Computed values

Ge6STe5 (space group P1), +1% biaxial strain in the (001) plane by DFT (PBEsol) => V/N 25.4 Å³/atom
K₆Se₄Zn (space group P6₃mc), 0.5 GPa by DFT (r2SCAN) => V/N 31.6 Å³/atom
Ni₂O₄Zn spinel, FM spin arrangement by DFT (PBEsol) => calculated VBM–CBM gap 0.00 eV
Cu2As2O7 (space group C2/m) by CHGNet 0.3.0 (machine-learned potential) => V/N 13.3 Å³/atom [experiment: Cu2As2O7 (C2/c): volume 12.40 Å³/atom (293 K, diffraction)]
B₅GaN₃P₃ (space group Amm2), 1 GPa by PBE+D3(BJ) => V/N 12.6 Å³/atom
ordered In₀.₅Ga₀.₅Te, 2D sheet by HSE06@PBE => calculated VBM–CBM gap 1.93 eV
ordered Sc₀.₈In₀.₂N (space group R3̄m), sheared by +2.25% between the [0001] and [11̄00] axes by SevenNet-0 (machine-learned potential) => E(ε) − E(0) 1.527 meV atom⁻¹, shear stress 1.886 GPa
Ge₂S₈SiZr (space group C2/m) by DFT (LDA) => density ρ 3.900 g/cm3, average nearest-neighbor distance 2.315 Å, unit cell dimension a 11.09 Å, unit cell dimension b 7.307 Å, lattice constant c 5.475 Å, ∠(a, c) of the conventional cell 90.80 °
Ag₄Sb₂Sr (space group R3̄m) by SCAN (remark: doubtful: it includes the strain energy of another functional's geometry) => ΔH_f -0.35 eV atom⁻¹
indium phosphide (InP) (space group I4/mcm) by PET-OMAD-S (machine-learned potential) => lowest Γ-point phonon frequency excluding acoustic modes (imaginary reported as negative) -156.2 1/cm
MgZnO2 (space group Pm) by DFT (PBEsol) => shortest Zn–X distance (X in the first shell) 1.968 Å, longest Zn bond length in the first coordination shell 2.002 Å
ordered InP₀.₂₅As₀.₂₅Sb₀.₅ (space group Cm), (001)-plane biaxial strain: +3% by DFT (PBEsol) => E(ε) − E(0) 12.68 meV atom⁻¹, mean biaxial stress (tension positive) 2.177 GPa
InSbSe2Te (space group R3m) by PBE+D3(BJ) => density ρ 6.304 g/cm3, average nearest-neighbor distance 2.853 Å, unit cell dimension a 4.121 Å, lattice constant c 28.05 Å, mean In-site bond distance (CN = 6) 2.897 Å
GaO₃Sc (space group P6₃/mmc), (112̄0)-plane biaxial strain: -1.2% by DFT (PBEsol) => E(ε) − E(0) 2.856 meV atom⁻¹, mean biaxial stress (tension positive) -3.445 GPa
Mn₂PdPt (space group P4/mmm) by DFT (r2SCAN) (remark: not the ground state; doubtful: it includes the strain energy of another functional's geometry) => ΔH_f -0.59 eV atom⁻¹
ordered In₀.₇₅Ga₀.₂₅AlO₃ (space group R3) by DFT (PBEsol) => CBM effective mass 0.29 m0